[rMS-RPBEl] rock-salt InAs (Fm-3m), Pt substituting for In, 1 in 16: DOS within ~0.4 eV of E_F = 0.488 states/eV per atom
[DFT (PBEsol)] Au1 Cu6 Sn5 (Pm), neutral Sn on the Cu site (Sn(Cu)) (next to 1 Au, 2 Cu and 5 Sn), 24-site supercell: DOS within ~0.4 eV of E_F = 0.339 states/eV per atom
[vdW-DF-cx] SrCu3O4 (Pm-3n), In substituting for Cu, 1 in 12: DOS within ~0.4 eV of E_F = 0.378 states/eV per atom
[HSE06 hybrid DFT] PtAu (P63/mmc), (10-10) surface, 9.7 Å film (remark: doubtful): DOS within ~0.4 eV of E_F = 0.492 states/eV per atom
[r2SCAN meta-GGA] Hf1 In2 N4 Zr1 (Imma): DOS within ~0.4 eV of E_F = 0.169 states/eV per atom, mixing enthalpy with respect to P4/nmm HfInN₂ and P4/nmm ZrInN₂ = -1.359 meV per atom
[HSE06 hybrid DFT] Ca2 Pd3 Pt1 Si4 (C222), Bi-for-Si substitution (Bi(Si)) (site 3 of 3), on 1 of 12 sublattice sites: DOS within ~0.4 eV of E_F = 0.328 states/eV per atom
[DFT (PBEsol)] Al2 Np1 (Fd3̄m), neutral N interstitial (Nᵢ), 24-site supercell: DOS within ~0.4 eV of E_F = 1.622 states/eV per atom, spin polarisation in the vicinity of the Fermi level = 38.03 %
[r²SCAN-L] B1 Ir6 Ti2 (Fm3̄m), Nb-for-Ti substitution (Nb(Ti)), on 1 of 8 sublattice sites: DOS within ~0.4 eV of E_F = 0.449 states/eV per atom
[rev-vdW-DF2] Cu1 Mo1 (P4/mmm): DOS within ~0.4 eV of E_F = 0.670 states/eV per atom
[r²SCAN+SOC] YbNi2Si2 (I4/mmm), Pt substituting for Ni, 1 in 10: DOS within ~0.4 eV of E_F = 2.259 states/eV per atom
[DFT (PBEsol)] Mg5 Pt1 Zn4 (P4/mmm), neutral Pt on the Zn site (Pt(Zn)) (8-fold site), 40-site supercell: DOS within ~0.4 eV of E_F = 0.307 states/eV per atom
[DFT (PBEsol)] CaCu5-type YCo₅: DOS within ~0.4 eV of E_F = 1.458 states/eV per atom, spin polarisation in the vicinity of the Fermi level = -66.83 %, maximum site-projected spin moment = 1.460 μ_B [observed: ordered moment 1.72 μB (for Co, polarized neutron diffraction)]
[r2SCAN meta-GGA] Ag5 Au1 Zn6 (Cmmm), Al-for-Zn substitution (Al(Zn)) (next to 6 Ag and 2 Au), on 1 of 18 sublattice sites: DOS within ~0.4 eV of E_F = 0.229 states/eV per atom
[TM] ZnRu7Si8 (Fd-3m), far pair: DOS within ~0.4 eV of E_F = 0.242 states/eV per atom
[OFR2] Ge1 Si4 Sn1 (P3̄m1), In-for-Sn substitution (In(Sn)), on 1 of 6 sublattice sites: DOS within ~0.4 eV of E_F = 0.091 states/eV per atom
[DFT (PBEsol)] Al1 Ba1 Cu1 Zn1 (R3m), Ge-for-Al substitution (Ge(Al)), on 1 of 8 sublattice sites: DOS within ~0.4 eV of E_F = 0.558 states/eV per atom
[HSE06 hybrid DFT] BaAuZn2Ga (I4mm), Eu substituting for Ba, 1 in 5: DOS within ~0.4 eV of E_F = 0.400 states/eV per atom, spin polarisation in the vicinity of the Fermi level = 0.61 %, total magnetic moment per cell = 7.483 μ_B, maximum site-projected spin moment = 7.013 μ_B
[DFT-LDA] Nb2 Rh9 Zn1 (P4/mmm), Ti-for-Nb substitution (Ti(Nb)), doped with 12.5% titanium: DOS within ~0.4 eV of E_F = 0.894 states/eV per atom
[HSE12s] Sc2Hf3NbN6 (C2/m), C substituting for N (site 1 of 2), 1 in 18: DOS within ~0.4 eV of E_F = 0.214 states/eV per atom
[HSE06 hybrid DFT] LaRuNAs (P4/nmm): DOS within ~0.4 eV of E_F = 0.272 states/eV per atom
[DFT (PBEsol)] As2 La1 Pd2 Sr1 (P3̄m1), Ba-for-Sr substitution (Ba(Sr)), on 1 of 4 sublattice sites: DOS within ~0.4 eV of E_F = 0.358 states/eV per atom
[r²SCAN+D3(BJ)+SOC] N8 Y5 Zr3 (R3̄m), Ta-for-Zr substitution (Ta(Zr)), on 1 of 6 sublattice sites: DOS within ~0.4 eV of E_F = 0.223 states/eV per atom
[HSE06 hybrid DFT] Ag2 Ca1 Mg4 (P4₂/mnm), neutral Ca vacancy (V(Ca)), 28-site supercell: DOS within ~0.4 eV of E_F = 0.317 states/eV per atom
[HSE06 hybrid DFT] ScZr4N4 (I4/m): DOS within ~0.4 eV of E_F = 0.292 states/eV per atom